According to r2SCAN meta-GGA, GaSb3As4 (space group P-3m1) has a cell volume per atom of 24 Å³/atom.

At the optB86b-vdW level, hexagonal CdS shows a cell volume per atom of 25 Å³/atom. Experiment gives CdS (P63mc) a volume of 25.12 Å³/atom (diffraction).

According to DFT (PBEsol), Cu2CdSnSeSTe2 (space group Cm) has a cell volume per atom of 26 Å³/atom.

According to PET-OMat-S (machine-learned potential), MoCu4 (space group I4/m) has a cell volume per atom of 13 Å³/atom.

According to HSE12s, MoRu3Al2 (space group P4/mmm) has a cell volume per atom of 14 Å³/atom.

At the optB88-vdW level, CsClF6 (space group R-3) (-1.6% biaxial strain in the (0001) plane) shows a cell volume per atom of 16 Å³/atom.

At the PET-OMat-S (machine-learned potential) level, ordered Na0.5Li0.5InTe2 (space group I-4) shows a cell volume per atom of 37 Å³/atom.

According to HSEsol+SOC, InSnSb (space group P3m1) (uniaxial [0001] strain of -0.75%) has a cell volume per atom of 28 Å³/atom.

At the MS-B86bl level, SrMg2Zn2 (space group I4/mmm) shows a cell volume per atom of 25 Å³/atom.

According to DFT (PBEsol), ZrRh3 (space group R-3m) has a cell volume per atom of 15 Å³/atom. Measurements on ZrRh3 (Pm-3m) find a volume of 15.06 Å³/atom (diffraction).

According to PET-OMat-S (machine-learned potential), Nb2AgC (space group P63/mmc) has a cell volume per atom of 15 Å³/atom.

According to r2SCAN meta-GGA, Hf2MoAg (space group P4/mmm) has a cell volume per atom of 19 Å³/atom.